Relaxed structures from a DFT study of interstitial K in Nb2O5 (C2/c)

They can include metastable forms and reference structures, such as a clean host or a free molecule. Learned potentials proposed many of the starting structures, and made any amorphous part.

A periodic cell (KNb20O50, charge +1), relaxed in r2SCAN with forces of up to 0.18 eV/Å left:
71
Lattice="6.3972 -7.3394 0.0298 -7.8231 -2.4465 5.3619 -4.9713 -7.3394 -5.4214" pbc="T T T"
Nb -3.623 -11.038 -4.062
Nb -3.525 -6.121 -4.088
Nb -0.673 -13.475 -3.979
O -5.31 -6.875 -3.981
O -1.77 -15.025 -3.437
O -1.795 -10.186 -3.407
O 2.156 -11.903 -2.943
O -4.325 -9.519 -2.885
O -7.095 -10.03 -2.637
O -0.762 -7.605 -2.639
O -0.72 -12.494 -2.439
O -3.269 -11.859 -2.029
O 3.234 -9.466 -1.976
O -3.252 -6.951 -2.027
Nb -7.938 -8.504 -1.548
O 0.409 -5.419 -1.47
Nb -4.269 -13.424 -1.426
O -6.061 -12.693 -1.364
Nb -1.464 -10.906 -1.375
Nb 2.116 -10.938 -1.391
O 0.338 -10.195 -1.385
Nb -4.298 -8.473 -1.383
Nb -1.431 -6.068 -1.379
O -6.135 -7.845 -1.273
Nb 2.223 -6.031 -1.165
O -8.937 -11.975 -0.751
O -2.41 -4.514 -0.758
O -2.468 -14.302 -0.724
O -2.521 -9.356 -0.742
O 4.01 -6.947 -0.553
O -4.985 -14.978 -0.255
O -4.889 -5.149 -0.304
O -8.079 -9.717 -0.164
O 1.375 -7.599 -0.159
O 1.357 -2.746 -0.193
O -5.006 -9.999 -0.106
O -7.82 -14.391 0.198
O -1.564 -11.781 0.198
O -1.452 -7.046 0.152
O -1.379 -2.144 0.192
O -10.425 -10.183 0.645
O -3.953 -2.806 0.625
O -4.002 -12.601 0.651
O -4.028 -7.676 0.689
O 2.447 -5.242 0.757
Nb -8.635 -11.141 1.242
O -6.757 -6.392 1.205
O -6.776 -11.668 1.325
O -0.426 -9.343 1.274
Nb 1.351 -8.65 1.315
Nb -2.197 -8.595 1.312
Nb -8.628 -5.996 1.313
Nb -4.881 -6.004 1.306
O -0.384 -4.503 1.309
Nb -2.135 -3.689 1.276
Nb -4.944 -11.071 1.372
K -6.847 -8.616 1.372
O -9.503 -7.683 1.902
O -3.117 -10.165 1.986
O -3.145 -5.22 2.003
O 0.67 -7.066 2.471
O -5.657 -4.52 2.468
O -5.441 -9.672 2.785
O -2.162 -7.617 2.86
O -8.521 -5.141 2.898
O -4.683 -6.978 3.335
O -4.757 -2.069 3.277
Nb -2.849 -6.114 4.044
Nb -5.717 -3.616 4.032
Nb -2.85 -10.923 4.071
O -1.082 -10.195 4.054

A periodic cell (KNb20O50, charge -1), relaxed in r2SCAN with forces of up to 0.19 eV/Å left:
71
Lattice="6.3972 -7.3394 0.0298 -7.8231 -2.4465 5.3619 -4.9713 -7.3394 -5.4214" pbc="T T T"
Nb -0.788 -13.599 -4.154
Nb -3.496 -11.027 -4.065
O -5.332 -6.77 -4.076
K 1.041 -11.098 -4.031
Nb -3.484 -6.212 -3.979
O -1.687 -10.15 -3.456
O -1.785 -15.098 -3.398
O -4.241 -9.465 -2.986
O -0.738 -12.509 -2.656
O -3.997 -4.801 -2.596
O -7.084 -10.066 -2.466
O -0.661 -7.607 -2.464
O -3.223 -11.872 -2.032
O 3.174 -9.435 -2.037
O -3.11 -7.045 -2
O 0.43 -10.326 -1.507
Nb -4.276 -13.42 -1.352
Nb -1.417 -11.005 -1.407
Nb -7.828 -8.481 -1.418
Nb -4.251 -8.524 -1.408
O -6.02 -7.772 -1.392
O 0.374 -5.322 -1.352
O -6.107 -12.754 -1.276
Nb 2.133 -6.077 -1.33
Nb -1.403 -6.042 -1.333
Nb 2.229 -10.921 -1.164
O -8.84 -11.879 -0.75
O -2.465 -14.266 -0.734
O -2.392 -9.422 -0.744
O 3.865 -7.116 -0.702
O -2.362 -4.52 -0.585
O -4.861 -10.071 -0.307
O -8.05 -14.636 -0.175
O 1.377 -7.661 -0.203
O -5.008 -5.157 -0.193
O 1.433 -2.764 -0.218
O -4.961 -14.911 -0.089
O -1.4 -11.956 0.147
O -7.933 -9.368 0.161
O -1.353 -7.058 0.179
O -1.388 -2.175 0.241
O -10.373 -10.182 0.616
O -3.927 -7.716 0.626
O -3.966 -12.588 0.682
O 2.383 -5.304 0.684
O -3.909 -2.81 0.72
O -6.724 -11.313 1.219
Nb -8.593 -10.907 1.305
Nb -4.86 -10.921 1.317
O -0.344 -9.431 1.325
Nb -2.09 -8.626 1.254
O -6.788 -6.92 1.25
Nb -8.561 -6.155 1.275
Nb -5.016 -6.223 1.276
Nb 1.388 -8.596 1.365
O -0.319 -4.466 1.435
Nb -2.063 -3.71 1.408
O -3.189 -5.259 1.945
O -3.102 -10.134 2.007
O -9.477 -7.727 1.953
O -5.707 -4.641 2.449
O -5.618 -9.417 2.452
O 0.662 -7.106 2.541
O -2.106 -7.599 2.758
O -8.529 -5.193 2.846
O -4.739 -6.974 3.273
O -4.671 -2.102 3.365
Nb -2.933 -6.073 3.851
Nb -2.816 -11.034 4.043
Nb -5.669 -3.662 3.978
O -1.065 -10.263 4.058

A periodic cell (KNb20O50, atomic moments summing to 0.9 μB), relaxed in r2SCAN with forces of up to 0.18 eV/Å left:
71
Lattice="6.3972 -7.3394 0.0298 -7.8231 -2.4465 5.3619 -4.9713 -7.3394 -5.4214" pbc="T T T"
Nb -0.785 -13.604 -4.139
Nb -3.494 -11.03 -4.078
O -5.328 -6.78 -4.076
K 1.034 -11.092 -4.024
Nb -3.484 -6.206 -4
O -1.677 -10.152 -3.458
O -1.776 -15.098 -3.403
O -4.231 -9.472 -2.979
O -0.733 -12.512 -2.651
O -3.994 -4.802 -2.601
O -7.087 -10.066 -2.472
O -0.666 -7.608 -2.463
O -3.223 -11.869 -2.029
O 3.172 -9.439 -2.034
O -3.123 -7.043 -2.006
O 0.432 -10.328 -1.495
Nb -4.271 -13.406 -1.368
Nb -1.412 -10.997 -1.397
Nb -7.828 -8.481 -1.411
Nb -4.25 -8.522 -1.413
O -6.023 -7.772 -1.403
O -6.108 -12.759 -1.274
Nb 2.132 -6.076 -1.331
Nb -1.401 -6.049 -1.326
O 0.371 -5.322 -1.347
Nb 2.236 -10.931 -1.168
O -8.838 -11.877 -0.752
O -2.475 -14.267 -0.739
O -2.388 -9.425 -0.749
O 3.875 -7.109 -0.697
O -2.361 -4.522 -0.585
O -4.865 -10.068 -0.307
O -8.056 -14.632 -0.172
O 1.38 -7.66 -0.2
O -5.004 -5.161 -0.19
O 1.437 -2.766 -0.223
O -4.963 -14.915 -0.101
O -1.411 -11.957 0.148
O -7.932 -9.366 0.162
O -1.35 -7.058 0.187
O -1.391 -2.178 0.231
O -10.373 -10.182 0.619
O -3.926 -7.715 0.625
O -3.982 -12.59 0.684
O 2.389 -5.31 0.693
O -3.917 -2.811 0.721
O -6.726 -11.311 1.221
O -6.792 -6.918 1.246
Nb -8.596 -10.91 1.311
Nb -4.858 -10.918 1.313
O -0.348 -9.421 1.319
Nb -2.099 -8.618 1.263
Nb -8.566 -6.161 1.278
Nb -5.019 -6.223 1.279
Nb 1.386 -8.603 1.36
O -0.315 -4.457 1.44
Nb -2.065 -3.711 1.406
O -3.179 -5.258 1.95
O -3.106 -10.135 2.006
O -9.481 -7.732 1.955
O -5.702 -4.64 2.447
O -5.62 -9.421 2.459
O 0.669 -7.099 2.537
O -2.105 -7.601 2.767
O -8.528 -5.191 2.838
O -4.736 -6.975 3.274
O -4.668 -2.098 3.362
Nb -2.936 -6.075 3.86
Nb -2.818 -11.03 4.041
Nb -5.666 -3.658 3.972
O -1.063 -10.264 4.057

A periodic cell (KNb48O120, charge +1), relaxed in r2SCAN:
169
Lattice="-12.7944 0 -0.0595 -3.5454 7.3394 -10.813 -3.5454 -7.3394 -10.813" pbc="T T T"
O -17.519 -0.41 -21.001
O -7.442 0.507 -20.27
O -10.158 -0.415 -19.611
O -15.648 -0.268 -18.92
O -12.494 0.087 -18.834
O -18.11 0.369 -18.303
O -11.653 -2.176 -18.217
O -14.467 1.884 -17.725
Nb -9.886 -1.207 -17.56
Nb -6.33 -1.191 -17.589
O -8.117 -0.465 -17.556
Nb -16.315 1.261 -17.639
Nb -12.647 1.274 -17.429
O -17.353 -2.089 -16.974
O -17.32 2.81 -16.985
O -10.853 0.342 -16.822
O -7.077 -2.726 -16.413
O -13.486 -0.274 -16.37
O -7.064 2.17 -16.439
O -16.296 0.253 -16.128
O -9.888 -2.193 -16.019
O -9.922 2.731 -16.015
O -12.453 -2.816 -15.555
O -6.027 -0.354 -15.546
O -12.417 2.071 -15.512
O -15.257 2.89 -14.958
Nb -10.661 -3.695 -14.881
Nb -7.107 -3.687 -14.866
O -15.276 -2.02 -14.911
Nb -17.054 -1.271 -14.918
Nb -13.498 -1.298 -14.874
Nb -7.028 1.202 -14.9
Nb -13.481 3.645 -14.908
Nb -17.032 3.655 -14.927
O -8.883 -4.448 -14.836
O -8.806 0.441 -14.836
Nb -10.576 1.158 -14.84
O -5.287 -2.807 -14.199
O -11.662 -0.355 -14.228
O -5.259 2.096 -14.226
O -11.685 4.523 -14.238
O -14.218 -4.609 -13.781
O -14.251 5.145 -13.772
O -7.797 -2.124 -13.744
O -14.21 0.266 -13.741
O -7.796 2.738 -13.743
O -17.074 -5.172 -13.353
O -17.028 -0.262 -13.403
O -17.06 4.613 -13.379
O -10.667 -2.738 -13.325
O -10.615 2.158 -13.309
O -13.18 -2.078 -12.858
O -13.162 2.799 -12.89
O -6.819 -4.527 -12.806
O -6.739 0.399 -12.847
O -6.786 5.251 -12.819
Nb -11.481 -6.07 -12.359
Nb -14.2 -3.638 -12.236
O -15.989 -2.916 -12.214
Nb -11.366 -1.128 -12.221
Nb -7.778 -1.125 -12.216
O -9.572 -0.423 -12.196
Nb -14.186 1.278 -12.23
Nb -4.944 1.298 -12.178
O -15.966 2.031 -12.241
Nb -11.356 3.686 -12.201
Nb -7.809 3.692 -12.196
O -9.583 4.453 -12.178
Nb -14.254 6.135 -12.232
Nb -7.826 -6.072 -12.15
O -9.668 -5.442 -12.07
Nb -4.989 -3.609 -12.147
Nb -5.015 6.15 -12.145
O -12.394 -4.521 -11.555
O -12.388 0.416 -11.561
O -12.49 5.155 -11.577
O -5.97 -2.037 -11.533
O -5.988 2.813 -11.525
O -14.905 -5.174 -11.07
O -8.441 -2.678 -11.083
O -14.93 -0.245 -11.052
O -14.984 4.587 -11.064
O -8.52 2.163 -11.034
O -8.508 7.079 -10.877
O -5.018 -4.595 -10.611
O -11.463 -2.014 -10.645
O -4.933 0.315 -10.633
O -11.355 2.751 -10.632
O -4.973 5.163 -10.614
O -13.934 -2.766 -10.175
O -13.883 2.09 -10.172
O -7.565 -5.237 -10.079
O -7.473 -0.332 -10.146
O -7.473 4.481 -10.131
Nb -12.16 5.97 -9.575
K -10.325 -6.187 -9.467
Nb -5.697 -6.154 -9.454
Nb -14.89 -6.148 -9.526
O -10.296 -3.942 -9.52
Nb -8.414 -3.551 -9.49
Nb -12.183 -3.541 -9.492
O -3.9 -1.978 -9.461
Nb -14.939 -1.195 -9.502
Nb -5.659 -1.196 -9.48
O -10.297 0.466 -9.49
Nb -12.08 1.191 -9.498
Nb -8.514 1.193 -9.486
O -3.903 2.836 -9.462
Nb -14.937 3.602 -9.533
Nb -5.664 3.607 -9.45
O -10.298 5.446 -9.485
Nb -8.438 5.983 -9.408
O -13.026 -5.232 -8.901
O -13.122 4.471 -8.852
O -6.659 -2.764 -8.804
O -13.117 -0.336 -8.837
O -6.714 2.091 -8.811
O -2.782 -4.593 -8.309
O -9.141 -2.033 -8.331
O -2.864 0.312 -8.287
O -9.239 2.75 -8.349
O -2.824 5.164 -8.309
O -5.693 -5.174 -7.912
O -12.125 -2.683 -7.894
O -5.661 -0.242 -7.933
O -12.079 2.158 -7.948
O -5.613 4.584 -7.913
O -14.613 -2.043 -7.453
O -14.61 2.813 -7.456
O -8.204 -4.513 -7.43
O -8.205 0.409 -7.426
Nb -2.808 -3.609 -6.771
O -4.602 -2.911 -6.764
Nb -12.813 -1.125 -6.766
Nb -9.227 -1.131 -6.763
O -11.02 -0.42 -6.779
Nb -6.407 1.279 -6.754
Nb -12.787 3.689 -6.785
Nb -9.236 3.688 -6.782
O -11.013 4.449 -6.801
Nb -6.388 -3.635 -6.748
Nb -2.855 1.298 -6.742
O -4.627 2.033 -6.74
O -7.413 -2.079 -6.124
O -13.854 0.396 -6.134
O -7.433 2.799 -6.091
O -9.977 2.158 -5.672
O -9.927 -2.737 -5.65
O -3.566 -0.258 -5.574
O -12.795 -2.126 -5.239
O -6.382 0.264 -5.246
O -12.799 2.736 -5.237
O -8.929 -0.358 -4.752
O -2.511 -2.804 -4.721
O -2.539 2.095 -4.694
O -5.316 -2.021 -4.07
Nb -7.095 -1.299 -4.11
Nb -3.542 -1.268 -4.059
O -11.784 0.438 -4.139
Nb -13.562 1.2 -4.079
Nb -10.014 1.155 -4.141
O -8.174 2.071 -3.467
O -1.769 -0.356 -3.373
O -4.293 0.253 -2.846
O -7.101 -0.269 -2.619
O -9.736 0.34 -2.157
O -12.477 -0.462 -1.424
O -2.485 0.366 -0.672
O -8.077 0.07 -0.158

A periodic cell (KNb48O120, atomic moments summing to 0.9 μB), relaxed in r2SCAN:
169
Lattice="-12.7944 0 -0.0595 -3.5454 7.3394 -10.813 -3.5454 -7.3394 -10.813" pbc="T T T"
O -17.413 -0.419 -20.983
O -7.449 0.568 -20.272
O -10.276 -0.426 -19.635
O -12.772 0.269 -19.16
O -15.559 -0.314 -18.759
O -18.05 0.262 -18.251
O -11.76 -2.084 -18.243
Nb -9.936 -1.202 -17.577
Nb -6.386 -1.208 -17.572
O -8.164 -0.446 -17.591
Nb -16.285 1.245 -17.599
Nb -12.724 1.255 -17.628
O -14.515 1.974 -17.59
O -10.958 0.355 -16.95
O -17.378 -2.097 -16.94
O -17.258 2.788 -16.856
O -7.129 -2.739 -16.463
O -13.477 -0.284 -16.447
O -7.094 2.174 -16.344
O -16.294 0.251 -16.056
O -9.906 2.696 -16.107
O -9.953 -2.161 -16.029
O -12.427 2.09 -15.581
O -12.485 -2.803 -15.542
O -6.061 -0.373 -15.53
O -8.936 -4.457 -14.929
Nb -10.714 -3.694 -14.867
Nb -7.166 -3.739 -14.929
O -15.282 -2.005 -14.872
Nb -17.057 -1.248 -14.92
Nb -13.505 -1.243 -14.9
O -8.882 0.424 -14.888
Nb -7.103 1.146 -14.851
Nb -10.657 1.178 -14.896
O -15.206 2.885 -14.872
Nb -16.977 3.603 -14.876
Nb -13.428 3.646 -14.935
O -5.327 -2.821 -14.262
O -11.658 4.537 -14.262
O -11.688 -0.359 -14.239
O -5.268 2.089 -14.205
O -7.824 -2.165 -13.76
O -14.198 0.321 -13.78
O -14.19 5.18 -13.774
O -14.235 -4.643 -13.694
O -7.816 2.71 -13.717
O -17.048 -5.161 -13.469
O -17.066 -0.295 -13.36
O -10.632 2.181 -13.376
O -10.676 -2.726 -13.329
O -17.015 4.601 -13.342
O -6.885 -4.551 -12.949
O -13.138 2.838 -12.88
O -6.767 5.243 -12.864
O -13.212 -2.081 -12.842
O -6.785 0.366 -12.836
Nb -5.089 -3.618 -12.338
Nb -11.419 -6.086 -12.177
Nb -7.859 -6.092 -12.203
O -9.629 -5.363 -12.216
Nb -14.229 -3.631 -12.178
Nb -11.397 -1.165 -12.183
Nb -7.813 -1.194 -12.212
O -9.595 -0.47 -12.194
Nb -14.181 1.315 -12.249
Nb -4.976 1.312 -12.198
O -15.974 2.018 -12.231
Nb -11.346 3.74 -12.211
Nb -7.792 3.721 -12.204
O -9.573 4.473 -12.217
Nb -14.208 6.138 -12.225
Nb -4.962 6.13 -12.174
O -16.067 -2.996 -12.104
O -12.37 0.411 -11.563
O -12.387 5.254 -11.561
O -12.427 -4.527 -11.518
O -5.998 -2.072 -11.528
O -5.991 2.86 -11.536
O -8.508 -2.73 -11.053
O -14.841 -0.24 -11.122
O -14.918 4.602 -11.069
O -8.532 2.198 -11.027
O -8.588 7.031 -11.041
O -14.899 -5.152 -10.911
O -5.228 -4.822 -10.95
O -11.334 2.76 -10.665
O -11.37 -7.072 -10.645
O -11.412 -2.145 -10.646
O -5.072 0.43 -10.618
O -4.96 5.195 -10.603
O -7.576 -5.305 -10.169
O -7.543 -0.323 -10.154
O -13.874 2.109 -10.181
O -13.953 -2.79 -10.119
O -7.487 4.53 -10.149
Nb -5.768 -6.262 -9.558
O -10.297 -4.377 -9.493
Nb -12.101 -3.709 -9.489
Nb -8.493 -3.702 -9.503
O -3.902 -1.5 -9.492
Nb -14.816 -1.108 -9.521
Nb -5.786 -1.098 -9.468
O -10.3 0.468 -9.496
Nb -12.059 1.244 -9.513
Nb -8.541 1.244 -9.478
O -3.902 2.909 -9.465
Nb -14.913 3.634 -9.519
Nb -5.686 3.634 -9.474
O -10.302 5.287 -9.497
Nb -8.539 6.048 -9.509
Nb -12.067 6.051 -9.483
Nb -14.835 -6.251 -9.435
K -3.923 -3.746 -9.449
O -6.644 -2.786 -8.873
O -13.012 -5.313 -8.826
O -13.058 -0.319 -8.836
O -6.722 2.105 -8.811
O -13.115 4.53 -8.843
O -9.185 -2.143 -8.347
O -2.744 0.416 -8.312
O -9.263 2.757 -8.323
O -2.847 5.194 -8.328
O -5.713 -5.157 -8.083
O -15.352 -4.808 -8.052
O -12.062 2.201 -7.965
O -12.096 -2.729 -7.941
O -5.731 -0.245 -7.864
O -5.684 4.599 -7.922
O -8.175 -4.526 -7.47
O -14.606 -2.066 -7.47
O -14.605 2.853 -7.46
O -8.217 0.405 -7.433
O -4.528 -3.005 -6.89
Nb -6.369 -3.638 -6.812
Nb -12.781 -1.191 -6.784
Nb -9.197 -1.168 -6.806
O -11.001 -0.469 -6.795
O -4.624 2.022 -6.756
Nb -12.807 3.722 -6.789
Nb -9.253 3.741 -6.778
O -11.026 4.475 -6.775
Nb -6.417 1.317 -6.744
Nb -2.831 1.308 -6.737
Nb -2.707 -3.614 -6.591
O -13.814 0.367 -6.157
O -7.39 -2.084 -6.148
O -7.46 2.838 -6.11
O -9.924 -2.725 -5.66
O -3.532 -0.293 -5.628
O -9.967 2.184 -5.611
O -12.781 2.708 -5.28
O -12.777 -2.165 -5.235
O -6.4 0.318 -5.215
O -8.91 -0.356 -4.752
O -2.476 -2.821 -4.669
O -2.535 2.087 -4.727
O -5.317 -2.006 -4.12
Nb -7.094 -1.243 -4.093
Nb -3.545 -1.247 -4.069
O -11.717 0.424 -4.102
Nb -13.498 1.144 -4.144
Nb -9.943 1.179 -4.093
O -1.742 -0.373 -3.4
O -8.17 2.091 -3.409
O -4.303 0.251 -2.933
O -7.123 -0.283 -2.546
O -9.641 0.356 -2.041
O -12.436 -0.444 -1.398
O -2.553 0.257 -0.74

A periodic cell (KNb20O50, charge +1), relaxed in HSE06 with forces of up to 0.18 eV/Å left:
71
Lattice="6.3972 -7.3394 0.0298 -7.8231 -2.4465 5.3619 -4.9713 -7.3394 -5.4214" pbc="T T T"
Nb -3.6 -11.031 -4.053
Nb -3.514 -6.114 -4.069
Nb -0.693 -13.473 -4.009
O -5.316 -6.77 -4
O -1.754 -15.003 -3.412
O -1.783 -10.142 -3.405
O 2.188 -11.922 -2.87
O -4.284 -9.526 -2.827
O -7.141 -10.021 -2.703
O -0.799 -7.59 -2.698
O -0.763 -12.477 -2.527
O -3.274 -11.887 -2.039
O 3.209 -9.483 -1.98
O -3.259 -6.983 -2.029
Nb -7.936 -8.513 -1.551
Nb -4.251 -13.43 -1.406
O -6.062 -12.801 -1.368
Nb 2.13 -10.951 -1.372
Nb -1.474 -10.919 -1.395
O 0.337 -10.304 -1.382
Nb -4.274 -8.492 -1.37
Nb -1.446 -6.076 -1.389
O 0.404 -5.513 -1.449
O -6.122 -7.946 -1.297
Nb 2.221 -6.049 -1.172
O -2.457 -14.334 -0.725
O -8.917 -11.982 -0.742
O -2.51 -9.386 -0.734
O -2.406 -4.546 -0.748
O 4.003 -6.973 -0.556
O -4.947 -14.961 -0.18
O -8.077 -9.695 -0.19
O -4.864 -5.131 -0.229
O 1.42 -7.585 -0.085
O 1.399 -2.72 -0.121
O -4.954 -10 -0.044
O -7.858 -14.409 0.121
O -1.577 -11.819 0.122
O -1.482 -7.058 0.088
O -1.431 -2.162 0.121
O -10.415 -10.145 0.634
O -3.967 -2.778 0.623
O -3.99 -12.567 0.661
O -4.027 -7.641 0.68
O 2.435 -5.22 0.726
Nb -8.639 -11.118 1.23
O -6.758 -6.37 1.237
O -6.776 -11.569 1.321
O -0.422 -9.24 1.283
Nb -2.21 -8.586 1.302
Nb 1.365 -8.637 1.338
Nb -8.627 -5.997 1.298
Nb -4.885 -6.004 1.321
O -0.384 -4.385 1.316
Nb -2.158 -3.685 1.264
Nb -4.937 -11.064 1.39
K -6.828 -8.613 1.356
O -9.506 -7.647 1.915
O -3.121 -10.13 1.99
O -3.162 -5.198 1.996
O 0.706 -7.075 2.545
O -5.628 -4.548 2.543
O -5.446 -9.664 2.807
O -2.203 -7.599 2.794
O -8.572 -5.123 2.826
O -4.697 -7.008 3.343
O -4.752 -2.086 3.272
Nb -2.869 -6.119 4.028
Nb -5.698 -3.613 4.044
Nb -2.872 -10.932 4.057
O -1.085 -10.309 4.052

A periodic cell (KNb20O50, net moment 1 μB), relaxed in HSE06 with forces of up to 0.17 eV/Å left:
71
Lattice="6.3972 -7.3394 0.0298 -7.8231 -2.4465 5.3619 -4.9713 -7.3394 -5.4214" pbc="T T T"
Nb -0.785 -13.582 -4.148
Nb -3.477 -11.023 -4.058
O 1.067 -14.025 -4.05
K 1.038 -11.086 -4.025
Nb -3.479 -6.194 -3.986
O -1.767 -15.06 -3.401
O -1.678 -10.118 -3.447
O -4.194 -9.495 -2.905
O -0.774 -12.497 -2.703
O -7.128 -10.051 -2.561
O -3.999 -4.794 -2.581
O -0.716 -7.591 -2.537
O -3.231 -11.902 -2.029
O 3.159 -9.47 -2.025
O -3.145 -7.056 -2.013
O 0.432 -10.422 -1.463
Nb -4.25 -13.424 -1.352
Nb -1.427 -11.003 -1.409
Nb -7.836 -8.493 -1.434
Nb -4.234 -8.534 -1.396
O -6.025 -7.881 -1.403
O -6.1 -12.855 -1.299
Nb -1.422 -6.062 -1.343
Nb 2.152 -6.075 -1.318
O 0.371 -5.437 -1.347
Nb 2.237 -10.952 -1.174
O -8.825 -11.91 -0.758
O -2.466 -14.298 -0.734
O -2.383 -9.453 -0.739
O 3.898 -7.115 -0.689
O -2.366 -4.549 -0.588
O -8.051 -14.611 -0.195
O -4.838 -10.047 -0.233
O 1.423 -7.635 -0.126
O -4.956 -5.148 -0.116
O 1.476 -2.75 -0.149
O -4.917 -14.908 -0.043
O -1.444 -11.969 0.082
O -7.944 -9.4 0.085
O -1.401 -7.076 0.116
O -1.431 -2.197 0.151
O -10.363 -10.147 0.625
O -3.942 -7.686 0.623
O -3.983 -12.557 0.674
O 2.4 -5.275 0.683
O -3.93 -2.79 0.694
O -6.725 -11.289 1.242
Nb -8.595 -10.905 1.289
Nb -4.866 -10.919 1.326
O -0.35 -9.302 1.323
Nb -2.123 -8.611 1.253
O -6.786 -6.813 1.253
Nb -8.58 -6.152 1.265
Nb -5.005 -6.21 1.304
Nb 1.407 -8.596 1.371
O -0.322 -4.348 1.422
Nb -2.084 -3.709 1.376
O -3.122 -10.112 1.998
O -9.483 -7.696 1.958
O -3.159 -5.237 1.976
O -5.594 -9.453 2.537
O -5.665 -4.648 2.52
O 0.711 -7.107 2.597
O -2.149 -7.592 2.705
O -8.568 -5.17 2.768
O -4.73 -6.994 3.271
O -4.676 -2.127 3.353
Nb -2.934 -6.086 3.861
Nb -2.839 -11.035 4.023
Nb -5.649 -3.665 3.994
O -1.066 -10.371 4.052

A periodic cell (KNb20O50, net moment 1 μB), relaxed in HSE06 with forces of up to 0.18 eV/Å left:
71
Lattice="6.3972 -7.3394 0.0298 -7.8231 -2.4465 5.3619 -4.9713 -7.3394 -5.4214" pbc="T T T"
Nb -3.599 -11.029 -4.058
Nb -3.469 -6.089 -4.057
Nb -0.668 -13.481 -4.016
O -5.311 -6.762 -3.979
O -1.751 -15.003 -3.411
O -1.789 -10.145 -3.415
O 2.157 -11.907 -2.879
O -4.284 -9.531 -2.825
O -7.141 -10.016 -2.7
O -0.802 -7.603 -2.694
O -0.765 -12.474 -2.534
O -3.277 -11.892 -2.04
O 3.207 -9.479 -1.984
O -3.269 -6.992 -2.02
Nb -7.933 -8.505 -1.551
O 0.406 -5.511 -1.45
Nb -4.255 -13.429 -1.398
O -6.063 -12.797 -1.376
Nb 2.12 -10.964 -1.367
Nb -1.47 -10.922 -1.408
O 0.334 -10.294 -1.382
Nb -4.276 -8.495 -1.36
Nb -1.449 -6.064 -1.408
O -6.124 -7.937 -1.294
Nb 2.226 -6.046 -1.177
O -2.455 -14.33 -0.727
O -8.917 -11.983 -0.745
O -2.51 -9.394 -0.743
O -2.396 -4.535 -0.743
O 4.004 -6.975 -0.558
O -4.847 -5.133 -0.252
O -4.946 -14.968 -0.194
O -8.081 -9.694 -0.195
O 1.424 -7.58 -0.087
O 1.396 -2.723 -0.13
O -4.966 -10 -0.048
O -7.855 -14.41 0.115
O -1.553 -11.812 0.12
O -1.478 -7.061 0.07
O -1.436 -2.15 0.131
O -4.028 -12.568 0.647
O -10.415 -10.155 0.625
O -3.971 -2.774 0.633
O -4 -7.659 0.664
O 2.431 -5.215 0.723
Nb -8.641 -11.118 1.225
O -6.712 -6.363 1.235
O -6.788 -11.566 1.313
O -0.422 -9.232 1.273
Nb -2.225 -8.575 1.287
Nb 1.359 -8.633 1.337
Nb -8.61 -5.956 1.285
Nb -4.899 -6.005 1.325
O -0.382 -4.381 1.315
Nb -2.163 -3.692 1.269
Nb -4.938 -11.071 1.386
K -6.856 -8.601 1.366
O -9.571 -7.689 1.945
O -3.119 -10.138 1.976
O -3.132 -5.194 2.011
O 0.706 -7.07 2.544
O -5.61 -4.531 2.541
O -5.447 -9.652 2.801
O -2.201 -7.603 2.793
O -8.559 -5.153 2.868
O -4.686 -7 3.345
O -4.755 -2.074 3.273
Nb -2.874 -10.956 4.046
O -1.087 -10.31 4.043
Nb -2.87 -6.117 4.02
Nb -5.702 -3.603 4.048

A periodic cell (KNb20O50, charge -1), relaxed in HSE06 with forces of up to 0.18 eV/Å left:
71
Lattice="6.3972 -7.3394 0.0298 -7.8231 -2.4465 5.3619 -4.9713 -7.3394 -5.4214" pbc="T T T"
Nb -0.786 -13.575 -4.162
O 1.064 -14.015 -4.051
K 1.042 -11.093 -4.03
Nb -3.476 -11.021 -4.044
Nb -3.478 -6.198 -3.966
O -1.779 -15.063 -3.397
O -1.688 -10.114 -3.445
O -4.204 -9.492 -2.91
O -0.78 -12.491 -2.706
O -7.123 -10.052 -2.556
O -4.001 -4.794 -2.575
O -0.707 -7.59 -2.54
O -3.228 -11.903 -2.031
O 3.161 -9.465 -2.029
O -3.127 -7.057 -2.007
O 0.432 -10.419 -1.471
Nb -1.433 -11.012 -1.421
Nb -7.836 -8.493 -1.442
Nb -4.235 -8.534 -1.392
O -6.021 -7.881 -1.394
Nb -1.424 -6.059 -1.352
O 0.373 -5.439 -1.352
Nb -4.256 -13.44 -1.333
O -6.102 -12.85 -1.302
Nb 2.153 -6.076 -1.316
Nb 2.23 -10.944 -1.171
O -8.827 -11.91 -0.756
O -2.452 -14.297 -0.729
O -2.389 -9.449 -0.732
O 3.888 -7.122 -0.693
O -2.366 -4.55 -0.589
O -8.047 -14.617 -0.196
O -4.836 -10.048 -0.234
O 1.419 -7.637 -0.128
O -4.963 -5.143 -0.118
O 1.474 -2.749 -0.143
O -4.913 -14.902 -0.036
O -1.436 -11.968 0.082
O -7.945 -9.403 0.083
O -1.401 -7.077 0.109
O -1.429 -2.195 0.159
O -10.364 -10.149 0.622
O -3.946 -7.683 0.624
O -3.968 -12.555 0.673
O 2.392 -5.272 0.675
O -3.922 -2.789 0.693
O -6.723 -11.293 1.238
Nb -2.116 -8.618 1.242
Nb -8.592 -10.902 1.28
Nb -4.87 -10.921 1.329
O -0.348 -9.31 1.329
O -6.782 -6.816 1.259
Nb -5.004 -6.208 1.303
Nb -8.575 -6.145 1.26
Nb 1.41 -8.587 1.378
O -0.327 -4.353 1.418
Nb -2.082 -3.709 1.376
O -3.116 -10.112 1.999
O -9.477 -7.689 1.956
O -3.172 -5.239 1.971
O -5.591 -9.449 2.532
O -5.669 -4.648 2.525
O 0.705 -7.117 2.601
O -2.152 -7.59 2.694
O -8.568 -5.17 2.775
O -4.734 -6.993 3.271
O -4.68 -2.133 3.356
Nb -2.93 -6.086 3.854
Nb -2.838 -11.04 4.022
Nb -5.651 -3.669 4.004
O -1.069 -10.371 4.054
